At the EAM (force field) level, Ti3WPd2 [Cmmm] (remark: doubtful: it relaxed to a cell whose proportions differ from the given one's by over 8%) shows a lowest Γ-point phonon frequency excluding acoustic modes (imaginary reported as negative) of 38.94 1/cm.
According to GGA-PBEsol, Hf2InC MAX phase [#194] (at 16 gigapascals) has a theoretical band-gap energy of 0.00 eV. In the lab, Hf2InC (211 MAX phase, P63/mmc) at ambient pressure shows a band gap of 0 eV (a metal, no gap).
According to HSE06, Mg3CuAg2 [#123] has a lowest Γ-point phonon frequency excluding acoustic modes (imaginary reported as negative) of 75.91 1/cm.
According to GGA-PBEsol, rock salt ScN ((110) in-plane biaxial strain of +3%) (remark: without LO-TO splitting) has a highest optical phonon frequency at Γ of 287 1/cm. Experimentally, ScN (Fm-3m) has a highest zone-centre phonon of 340.7 cm⁻¹ (film, spectroscopic ellipsometry).
According to RPA@r²SCAN, CoAlSb [F-43m] has an enthalpy of formation of -0.27 eV per atom.
At the GGA-PBEsol level, ordered Ga0.2In0.8As0.6P0.4 [#160] (at 1 gigapascals) shows a lowest Γ-point phonon frequency excluding acoustic modes (imaginary reported as negative) of 32.36 1/cm.
At the HSE06 level, BaSrHgSb2 [#36] shows a theoretical band-gap energy of 0.58 eV.
According to GGA-PBEsol, Ra2AuInO4 [#123] ((110) in-plane biaxial strain of +1.5%) has a lowest Γ-point phonon frequency excluding acoustic modes (imaginary reported as negative) of 50.48 1/cm.
At the PBEsol+DMFT level, Mn3Pb [#221] (remark: not the ground state) shows a theoretical band-gap energy of 0.00 eV.
According to PET-OMAD-S (machine-learned potential), WPt2 [Immm] (-1.5% uniaxial strain along [100]) has an atomic volume of 14.9 Å3/atom.
At the r²SCAN+rVV10 level, HfRhCo4 [F-43m] shows an atomic volume of 12.6 Å3/atom.
According to GGA-PBEsol, VPd6In [P4/mmm] has a bulk modulus B of 194 GPa.
According to GGA-PBEsol, InGa3Al2Sb6 [Pmm2] has a theoretical band-gap energy of 0.17 eV.
At the MACE-MPA-0 (machine-learned potential) level, ordered Sn0.5Ge0.25Si0.25 [#115] shows a bulk modulus B of 62 GPa.
At the AK13 level, AuVO3 [#8] shows a theoretical smallest valence-to-conduction band gap at the same k-point of 1.810 eV.
At the LDA level, Ba2TiS2Te2 [#139] shows a mean density of states in a window of roughly ±0.2 eV centred on E_F of 0.207 states/eV per atom.
According to HSE06, LaPdSb [#216] has a theoretical smallest valence-to-conduction band gap at the same k-point of 1.339 eV, a directionally averaged hole effective mass (harmonic mean) of 0.166 m0, a Voigt–Reuss–Hill shear modulus of 37.64 GPa, a Hill-averaged Young's modulus of 98.08 GPa, a stiffness matrix element C11 of 145.3 GPa and a stiffness matrix element C12 of 51.71 GPa.
According to SCAN+rVV10, 2H delafossite YCuO2 has an atomic volume of 15.2 Å3/atom.
According to LDA, Pb4CdSTe4 [#166] (at 2 gigapascals) has a theoretical band-gap energy of 0.34 eV.
According to r²SCAN, Ni2CuSn [#119] has an ab-plane electron-phonon resistivity at 300 K of 8.448 micro-ohm cm, a 300 K lattice-scattering resistivity along c of 9.252 micro-ohm cm, an electron-phonon coupling strength λ of 0.268 and an electron mean free path λ (300 K) of 9.094 nm.
According to GGA-PBEsol, AcCuSeO6 [#149] (remark: doubtful: two programs disagree under PBEsol) has a net spin moment of 0.22 μB per atom.
According to GGA-PBEsol, WAg2Cu [#123] (remark: doubtful) has a resistivity ρ at 300 K of 16.1 micro-ohm cm.
According to HSE06+D3(BJ), InSbS3 [#36] (+2.4% axial strain along [010] at fixed cross-section) has a lowest Γ-point phonon frequency excluding acoustic modes (imaginary reported as negative) of 33.63 1/cm.
At the GGA-PBEsol level, Pt2FePd5 [#139] shows a net spin moment of 0.63 μB per atom.